First-principles data

Within MACE-MPA-0+D3(BJ) (machine-learned potential), MgAcGeBr (R-3m, No. 166) is found to have a volume per atom of 29.3 A^3/atom.

Within rev-vdW-DF2, In3PBi2 (P3m1, No. 156) is found to have a volume per atom of 34.5 A^3/atom.

Ba2N2Te (C2/m, No. 12) was studied in MACE-MPA-0 (machine-learned potential), where its softest optical mode frequency at q = 0 (negative if unstable) equals 62.55 cm-1.

Within GGA-PBEsol, YZrIn (I4mm, No. 107) is found to have a bulk modulus B_0 of 75 GPa.

Al6Ge5 (R-3c, No. 167) was studied in GW (G0W0@r²SCAN), where its calculated E_g^dir equals 1.065 eV.

Within SG4, Cs2KTl3I6 (Cm, No. 8) is found to have a hole effective mass m_h* harmonically averaged over directions of 1.940 m_0 and a formation energy referenced to the R3m phases of KTlI2 and CsTlI2 of 2.777 meV/atom.

HfZr2TiO8 (P-42m, No. 111) (biaxially strained by +1% in the (100) plane) was studied in RS-DDH, where its calculated E_g^dir equals 5.394 eV.

Within WC, LiZrRhGe (F-43m, No. 216) is found to have a hole effective mass m_h* harmonically averaged over directions of 0.926 m_0.

KRhO2 (P63/mmc, No. 194) was studied in PET-OMAD-S (machine-learned potential), where its volume per atom equals 12.3 A^3/atom.

Within r²SCAN, Ba2ZrGeO6 (Fm-3m, No. 225) is found to have a formation enthalpy of -3.07 eV/atom.

Experiment gives unstrained Mg2SiO4 (Pnma) an optical gap of 8.4 eV (optical absorption and reflectivity). Within r²SCAN, magnesium orthosilicate (P-3m1, No. 164) (ε_[1-100] = +2.4%, uniaxial) is found to have a calculated band gap of 5.55 eV.

Within r²SCAN, MoRu2 (I4/mmm) is found to have a bulk resistivity × MFP, basal plane of 4.190 10⁻¹⁶ Ω m² and a ρλ along the c-axis of 5.262 10⁻¹⁶ Ω m².